Computed values

| formula | symmetry | method | remark | result | lab value |
|---|---|---|---|---|---|
| quadruple perovskite Mn4Cu3CeO12 | - | HSE | - | largest sphere-integrated Mn moment magnitude 3.12 μ_B; largest sphere-integrated Cu moment magnitude 0.72 μ_B | - |
| nickel chromite (NiCr2O4) | #141 | HSE | - | largest sphere-integrated Cr moment magnitude 2.47 μ_B; largest sphere-integrated Ni moment magnitude 1.67 μ_B | NiCr2O4 (Fddd): ordered moment = 1.49 μB (for Cr, 2 K, neutron powder diffraction), ordered moment = 1.83 μB (for Ni, 2 K, neutron powder diffraction) |
| Pt3Ni2O8 | #12 | HSE | - | largest sphere-integrated Ni moment magnitude 1.68 μ_B | - |
| CrInCl6 | #5 | HSE | - | largest sphere-integrated Cr moment magnitude 2.77 μ_B | - |
| RhAs2O6 | #12 | HSE | - | largest sphere-integrated Rh moment magnitude 0.72 μ_B | - |
| Cr2BaO4 | #59 | HSE | - | largest sphere-integrated Cr moment magnitude 2.45 μ_B | - |
| FeK5O4 | #61 | HSE | - | largest sphere-integrated Fe moment magnitude 3.75 μ_B; largest sphere-integrated O moment magnitude 0.18 μ_B | - |
| VSnLi4O6 | #5 | HSE | - | largest sphere-integrated V moment magnitude 0.79 μ_B | - |
| Co2NaK3Cl8 | #164 | HSE | - | largest sphere-integrated Co moment magnitude 2.57 μ_B | - |
| MnZnF4 | #14 | HSE | - | largest sphere-integrated Mn moment magnitude 4.26 μ_B | - |
| cobalt manganite (CoMn2O4) | #141 | HSE | - | largest sphere-integrated Mn moment magnitude 3.32 μ_B; largest sphere-integrated Co moment magnitude 2.53 μ_B | - |
| Ti4Nd3O12 | #62 | HSE | 4f moments left out | largest sphere-integrated Ti moment magnitude 0.32 μ_B | - |